Simulation summary

Q: What does DFT (PBEsol) give for ThTeF<sub>2</sub> in Pmmn (uniaxial strain ε = -1.6% along [001])?
A: The volume per atom is 18.8 Å³ per atom.

Q: What does DFT (r2SCAN) give for Ta<sub>2</sub>Nb<sub>4</sub>MoW<sub>5</sub> intermetallic in Cm?
A: The volume per atom is 16.7 Å³ per atom.

Q: What does DFT (r2SCAN) give for the calcium aluminum carbide CaAl<sub>2</sub>C<sub>2</sub> in P-3m1?
A: The volume per atom is 13.0 Å³ per atom.

Task: estimate the hybrid DFT (HSE06) result for CdMg3Se4 in R-3m.
Answer: volume per atom 21.1 Å³ per atom

Task: estimate the OFR2 result for WMoSi2C4 in P3m1 (-1% uniaxial strain along [0001]).
Answer: volume per atom 11.5 Å³ per atom

Q: What does DFT (r2SCAN) give for MnGa<sub>2</sub> intermetallic in P6/mmm?
A: The volume per atom is 15.8 Å³ per atom.

Q: What does DFT (PBEsol) give for the mercury tin sulfide HgSnS in P2<sub>1</sub>/m?
A: The volume per atom is 26.0 Å³ per atom.

Task: estimate the hybrid DFT (HSE06) result for Ba<sub>2</sub>CuAu intermetallic in R3m.
Answer: volume per atom 39.3 Å³ per atom

Task: estimate the DFT-LDA result for the cesium silver oxide CsAgO<sub>2</sub> in C2/c.
Answer: volume per atom 22.5 Å³ per atom

Task: estimate the r2SCAN+SOC result for Si<sub>3</sub>MoRu<sub>2</sub> in P4/mmm.
Answer: volume per atom 12.8 Å³ per atom

Q: What does HSEsol give for Co<sub>4</sub>PdPt<sub>3</sub> intermetallic in I4/mmm (remark: doubtful: it relaxed to a cell whose proportions differ from the given one's by over 8%)?
A: The volume per atom is 13.7 Å³ per atom.

Task: estimate the DFT (PBEsol) result for the lanthanum lutetium tungsten oxide LaLu<sub>5</sub>WO<sub>12</sub> in P1.
Answer: volume per atom 13.1 Å³ per atom

Task: estimate the DFT (PBEsol) result for Cd<sub>2</sub>ZnC<sub>3</sub>N<sub>6</sub> in C2/m ((010) plane strained biaxially by -1%).
Answer: volume per atom 12.0 Å³ per atom

Task: estimate the PET-OMat-S (machine-learned potential) result for the gallium aluminum phosphide GaAlP<sub>2</sub> in Pmn2<sub>1</sub>.
Answer: volume per atom 20.9 Å³ per atom

Task: estimate the mBEEF result for Cd2Si2PSbAs2 in C2 (-1% uniaxial strain along [010]).
Answer: volume per atom 24.5 Å³ per atom

Task: estimate the vdW-DF3-opt2 result for the cesium rubidium palladium telluride Cs<sub>3</sub>RbPd<sub>2</sub>Te<sub>4</sub> in C2.
Answer: volume per atom 37.1 Å³ per atom

Q: What does DFT (PBEsol) give for MgAg<sub>2</sub> intermetallic in C2/c?
A: The volume per atom is 17.2 Å³ per atom.

Task: estimate the hybrid DFT (HSE06) result for Co<sub>2</sub>Ni<sub>3</sub>Ag intermetallic in P4/mmm ((001) plane strained biaxially by -1.5%).
Answer: volume per atom 12.6 Å³ per atom

Q: What does DFT (PBEsol) give for the tantalum silicide TaSi in P-6m2?
A: The volume per atom is 15.6 Å³ per atom.

Q: What does MACE-MPA-0 (machine-learned potential) give for L10 PtV?
A: The volume per atom is 14.3 Å³ per atom.
Measurements on it find a volume of 14.08 Å³/atom (diffraction).

Q: What does hybrid DFT (HSE06) give for La8Se3S9 in Pm?
A: The volume per atom is 25.7 Å³ per atom.

Task: estimate the vdW-DF result for CaNb<sub>2</sub>O<sub>6</sub> (calcium metaniobate) in C2/m ((001) plane strained biaxially by +1%).
Answer: volume per atom 14.7 Å³ per atom
Experiment gives unstrained CaNb2O6 (Pbcn) a volume of 12.41 Å³/atom (diffraction).

Q: What does PET-MAD-S 1.6 (machine-learned potential) give for BaSeI in Immm?
A: The volume per atom is 41.6 Å³ per atom.

Task: estimate the DFT (r2SCAN) result for the magnesium mercury sulfide MgHgS<sub>2</sub> in R-3m.
Answer: volume per atom 24.1 Å³ per atom